Simulation summary

compound	symmetry	system	expt.	method	remark	result
tetragonal V$_3$PdCu$_3$Zn	#99	-	-	LDA	-	volume 12.2 Å³ per atom
hexagonal RbVCl$_3$	#194	(0001) plane strained biaxially by +1.5%	unstrained RbVCl3 (P63/mmc): ordered moment 2.31 μB (for V, neutron diffraction)	PBEsol	-	largest spin moment on one atom 2.492 μB
hexagonal TiOsP	#189	-	-	MACE-MPA-0 (machine-learned potential)	-	formation energy -0.86 eV per atom
orthorhombic TiTaSi$_2$	#25	-	-	TPSS	doubtful: it includes the strain energy of another functional's geometry	formation energy -0.44 eV per atom
trigonal BiSbTe$_2$	#156	uniaxial strain ∥ [1-100]: +2.4%	-	PBE+D3(BJ)	-	energy relative to the unstrained cell 2.461 meV/atom; uniaxial stress, positive in tension 1.009 GPa
tetragonal PtCdSb$_3$	#107	-	-	r2SCAN+SOC	-	calculated band gap 0.00 eV
In2GaAlO6	P-6m2	-1% biaxial strain in the (11-20) plane	-	HSE06@PBE	-	calculated band gap 3.53 eV
monoclinic SnWO$_5$	#6	under uniaxial strain of +3.6% in the [001] direction, other dimensions fixed	-	PBEsol	doubtful	hole mass (harmonic mean over directions) 2.086 m_e; energy relative to the unstrained cell 8.296 meV/atom
orthorhombic SnSe	#62	-	a = 11.507, b = 4.155, c = 4.447 Å (orthorhombic GeSe-type, Pnma setting, powder diffraction, on the paper's own axes), density 6.18 g/cm³ (orthorhombic)	rev-vdW-DF2	-	lattice constant a 11.69 Å; lattice constant b 4.198 Å; lattice constant c 4.462 Å; density 5.996 g/cm³; mean distance to the nearest neighbour 2.780 Å; shortest distance from Se to its first shell of neighbours 2.780 Å
In3GaSb4	P-43m	-	-	LDA	doubtful	shear modulus (Hill average) 18.07 GPa; Young's modulus (Hill average) 48.23 GPa; elastic constant C11 67.42 GPa; elastic constant C12 39.16 GPa; elastic constant C44 21.30 GPa; Poisson's ratio (Hill average) 0.335
B4 MgO	-	(0001) plane strained biaxially by +1.5%	-	rigid-ion Morse (force field)	-	energy relative to the unstrained cell 0.647 meV/atom; mean in-plane stress, positive in tension -0.237 GPa
rhombohedral B$_2$NP	#160	(0001) plane strained biaxially by -2%	-	LDA	-	energy relative to the unstrained cell 11.60 meV/atom; mean in-plane stress, positive in tension -11.13 GPa